Simulation summary

When hexagonal hafnium diboride (+1.5% uniaxial strain along [0001]) is calculated with PBEsol, the cell length a is 3.117 Å, the lattice parameter c is 3.501 Å, the density is 11.28 g/cm^3, the avg. NN distance r$_{NN}$ is 2.037 Å, the distance from boron to the closest atom in its first coordination shell is 1.800 Å and the distance from B to its farthest first-shell neighbor is 1.800 Å. Experiment gives unstrained HfB2 (hexagonal, P6/mmm) a = 3.141 Å and a density of 11.19 g/cm³ (theoretical density).
We ran PBEsol on LaMg$_3$Si$_2$ in No. 191 and found that its theoretical bandgap energy is 0.0 eV.
When cubic LaTiO3 in Pm-3m (+1.2% biaxial strain in the (001) plane) is calculated with optB88-vdW, the volume per atom is 12 Å^3/atom. Experimentally, unstrained LaTiO3 (Pm-3m) has a volume of 12.05 Å³/atom (diffraction).
We ran r²SCAN on a sheet of In2TeSe (+2% uniaxial strain in its plane, at right angles to a shortest lattice vector) (remark: doubtful) and found that its valence band maximum below the vacuum level is 5.7 eV.
When 4H-silicon carbide (-3% biaxial strain in the (0001) plane) is calculated with HSE06@PBE, the theoretical bandgap energy is 2.9 eV. Experiment gives unstrained SiC (4H, P63mc) a band gap of 3.26 eV (below 5 K).
When FeCo$_3$Ni$_3$Ge in No. 99 (-3.6% uniaxial strain along [100], other dimensions held) is calculated with PET-OMat-S (machine-learned potential), the strain energy is 9.768 meV per atom and the applied uniaxial stress (σ > 0 for tension) is -7.611 GPa.
When PbRuO$_3$ in No. 140 is calculated with r²SCAN, the volume per atom is 12 Å^3/atom.
When MgZnF$_4$ in No. 65 is calculated with LDA, the formation energy from the elements is -3.4 eV per atom.
We ran r²SCAN on GeNbCSn in Pmm2 and found that its volume per atom is 20 Å^3/atom.
We ran GFN1-xTB (tight binding) on HfSi3C4 in R3m (remark: without LO-TO splitting) and found that its ω$_{max}$(Γ) is 847 cm^-1.
When FeCoPtNi in No. 47 (at 3 GPa) is calculated with PBE, the volume per atom is 12 Å^3/atom.
We ran CHGNet 0.3.0 (machine-learned potential) on HgZnSSe in R3m (+1% biaxial strain in the (0001) plane) and found that its frequency of the lowest Γ-point optical mode (negative values denote imaginary frequencies) is 14.90 cm^-1.